Calculated properties

Within optPBE-vdW, Lu2Ga in I4/mmm, #139 is found to have a V/N of 24.1 Å³ per atom. In4BiSb3 in I4mm, #107 (P = 2 GPa) was studied in LDA, where its V/N equals 26.6 Å³ per atom. Experimentally, NaPdPS4 (I4/mcm) has a volume of 23.33 Å³/atom (diffraction). Within r2SCAN+D3(BJ)-ATM, NaPdPS4 in I4/mcm, #140 is found to have a V/N of 23.0 Å³ per atom. Be2PN3 in Cmc21, #36 was studied in MACE-MPA-0 (machine-learned potential), where its V/N equals 7.9 Å³ per atom. Experimentally, InN (P63mc) has a volume of 15.39 Å³/atom (diffraction). InN in P-6m2 was studied in PBEsol, where its V/N equals 13.0 Å³ per atom. ZrNb2Mo in P4/mmm, #123 was studied in vdW-DF3-opt1, where its V/N equals 18.0 Å³ per atom. Zn2NF in I41/amd was studied in r2SCAN, where its V/N equals 11.0 Å³ per atom. Within PBEsol, SrZnAg in P-6m2 is found to have a V/N of 25.0 Å³ per atom. Within GFN1-xTB (tight binding), Nb8Ag in I4/mmm, #139 is found to have a V/N of 18.1 Å³ per atom. MgCd2ZnTe4 in R3m was studied in LDA, where its V/N equals 31.4 Å³ per atom. Within r2SCAN, Ga2AsBi in R3m is found to have a V/N of 27.3 Å³ per atom. V2WIn in P4/mmm, #123 was studied in PBEsol, where its V/N equals 15.5 Å³ per atom. CoRh2Ir in I-4m2, #119 was studied in SevenNet-l3i5 (machine-learned potential), where its V/N equals 13.5 Å³ per atom. CsYIn2I4Br2 in P1 (+2% uniaxial strain along [001]) was studied in r2SCAN, where its V/N equals 46.9 Å³ per atom. Fe2Si in P-3m1, #164 was studied in r2SCAN (remark: doubtful), where its V/N equals 10.6 Å³ per atom. MnCoSi2 in P4/mmm, #123 was studied in r2SCAN, where its V/N equals 10.3 Å³ per atom. Within EAM (force field), TiCo2Ni in P4/mmm is found to have a V/N of 12.5 Å³ per atom. Within r2SCAN-L, KVF2Cl2 in P4/mmm, #123 is found to have a V/N of 20.2 Å³ per atom. Within SevenNet-0 (machine-learned potential), Gd3ScO in Pm-3m, #221 (P = 6 GPa) (remark: not the ground state) is found to have a V/N of 22.2 Å³ per atom. ZrTiP2O in C2/m, #12 was studied in PBEsol, where its V/N equals 16.6 Å³ per atom. cubic perovskite BaMoO3 in Pm-3m, #221 was studied in r2SCAN, where its V/N equals 13.2 Å³ per atom. Within PBEsol+D3(BJ)+U, Dy2CuAu in Fm-3m, #225 is found to have a V/N of 20.3 Å³ per atom. MgZnO2 in P-4m2 was studied in LDA, where its V/N equals 11.5 Å³ per atom. Experimentally, unstrained ZnSe (F-43m) has a volume of 22.76 Å³/atom (diffraction). Within LDA, ZnSe in Fm-3m (+2% biaxial strain in the (001) plane) is found to have a V/N of 18.1 Å³ per atom. Within PET-OMAD-S+D3(BJ) (machine-learned potential), In2P2S2TeSe5 in P1 is found to have a V/N of 25.0 Å³ per atom. Within r2SCAN, Li2BeSnSe4 in I-4, #82 is found to have a V/N of 23.1 Å³ per atom. TiNbAl in P63/mmc, #194 was studied in LDA, where its V/N equals 15.9 Å³ per atom. SnGe in Pmma was studied in GFN1-xTB (tight binding), where its V/N equals 28.3 Å³ per atom. Within PET-OMAD-S (machine-learned potential), KBiSTe in R3m is found to have a V/N of 31.1 Å³ per atom. KY2NbO6 in C2/m was studied in PBEsol, where its V/N equals 13.7 Å³ per atom. Within PBEsol, ordered cubic perovskite Pb2InNbO6 is found to have a V/N of 13.7 Å³ per atom. Al3As2Sb in P3m1, #156 was studied in r2SCAN-L, where its V/N equals 24.9 Å³ per atom.